Computed values

Cd14TiTe16 [P-42m] | r²SCAN+rVV10 | V/N 34.8 Å³/atom
(0001)-oriented Al2Fe4Ta surface [#166] | DFT (r2SCAN) | E_surf 2.53 J m⁻²
Pt8Ru8VSc15 [#216] | DFT (r2SCAN) (remark: the magnetic order is undecided) | magnetic moment 0.00 μB per atom
AgYBaTe3 [#63] | r²SCAN+rVV10 | density 6.19 g/cm³ | formation energy ΔE_cp relative to the most competing phases -32 meV atom⁻¹ | cohesive energy per atom 4.37 eV per atom
K2Ni2Si2O7 [C2/m] | r²SCAN+U | E_f -2.27 eV per atom
AlCa3NaAs2Se2 [#10] | an optimally tuned hybrid with spin-orbit coupling | calculated electronic band gap 2.03 eV
Al14Pd32Ta3TiZr8 [#35] | DFT (r2SCAN) | modulus of rigidity (G) 65 GPa | Young's modulus 173 GPa
GaNi3Mn2 [#139] | DFT (r2SCAN) | modulus of rigidity (G) 63 GPa | Young's modulus 167 GPa
orthorhombic Mn2B | DFT (r2SCAN) | magnetic moment 0.00 μB per atom
Sn3HfMg2I14 [#1] | hybrid DFT (HSE06) | E_f -0.85 eV per atom
BeZnPN3 [#9] | r²SCAN+rVV10 | E_f -0.90 eV per atom
AlGaSrSiO6 [#14] | DFT (r2SCAN) | magnetic moment 0.00 μB per atom
Lu12V8C19 [R-3m] | DFT (r2SCAN) | modulus of rigidity (G) 133 GPa | Young's modulus 320 GPa
YCaSrKTe4 [#10] | r²SCAN+rVV10 | density 4.58 g/cm³ | formation energy ΔE_cp relative to the most competing phases 11 meV atom⁻¹ | cohesive energy per atom 4.23 eV per atom
chalcostibite CuSbS2 [Pnma] | r²SCAN+rVV10 | V/N 20.6 Å³/atom; vs observed: volume 20.70 Å³/atom (diffraction)
(010)-oriented InBiSrBaS5 surface [#36] | r²SCAN+rVV10 | E_vac − E_VBM 5.89 eV
(100)-oriented Ga3CuO5 surface [#12] | r²SCAN+U+rVV10 | E_surf 0.85 J m⁻²
ordered Ba0.5Ca0.5H2 [#129] | a fit to the RPA's screening (on r²SCAN's bands) | inverse screening length 1.21 Å⁻¹
Sn2InCuCo2Ta2Hf [#156] | TASK | calculated TASK lowest direct band gap minus fundamental band gap 0.40 eV
cubic AgTlCs2Cl6 | hybrid DFT (HSE06) | calculated electronic band gap 0.66 eV; vs observed: band gap 1.96 eV (double perovskite, direct, parity-forbidden transition)
Th2LaCsO6 [#194] | hybrid DFT (HSE06) | V/N 17.5 Å³/atom
TiO3H2 [#14] | DFT (r2SCAN) | density 2.75 g/cm³ | formation energy ΔE_cp relative to the most competing phases 43 meV atom⁻¹ | cohesive energy per atom 5.12 eV per atom
BSe [#160] | rev-vdW-DF2 | E_f -0.14 eV per atom
Zr4ZnN5 [#10] | DFT (r2SCAN) | calculated electronic band gap 0.00 eV
Ra3GaN3 [Cmce] | DFT (r2SCAN) | magnetic moment 0.00 μB per atom
(100)-oriented Ir3CeB surface [#221] | DFT (r2SCAN) (remark: on the CeIr side of (100), next to Ce and Ir) | dissociative adsorption barrier of gas-phase N2 (r2SCAN) 0.04 eV | DFT-r2SCAN reaction barrier for N2 dissociation from the adsorbed molecular precursor 1.34 eV | E_TS for N2 dissociation in r2SCAN 0.04 eV | r2SCAN dissociative adsorption energy of N2 (adjacent fragments) -1.50 eV
Cs24O7Te4 [#6] | r²SCAN+rVV10 | E_f -1.15 eV per atom
Li4Co2Al5 [Cmcm] | DFT (r2SCAN) (remark: the magnetic order is undecided) | magnetic moment 0.00 μB per atom
FeGeSi30 [P1] | r²SCAN+rVV10 | modulus of rigidity (G) 63 GPa | Young's modulus 156 GPa
ordered Cd0.5Zn0.5SnO3 [#26] | DFT (r2SCAN) | K_0 183 GPa
(11-22)-oriented Nb2HgBa3O9 surface [#164] | DFT (r2SCAN) | E_surf 0.86 J m⁻²
(111)-oriented PdCuCs2I5 surface [#123], alternative termination | DFT (r2SCAN) (remark: perhaps lowered by a distortion) | E_surf 0.15 J m⁻²